Calculated properties

O8Si3Sn (space group C2/m), +1% biaxial strain parallel to (100) / GW (G₀W₀@PBE) / computed band-gap energy: 5.6 eV
trirutile Fe2O6Te, magnetic moments reversed on every other (100) plane / DFT (PBE) / computed band-gap energy: 0.0 eV
AlInMgO4 (space group R3m), +2% axial strain along [1-100] at fixed cross-section / DFT (r2SCAN) / computed band-gap energy: 2.9 eV
Pb2SSe (space group R-3m) / DFT (PBEsol) / computed band-gap energy: 0.2 eV; vs experimental value: PbS0.5Se0.5 (alloy, Fm-3m): band gap 0.33 eV (300 K)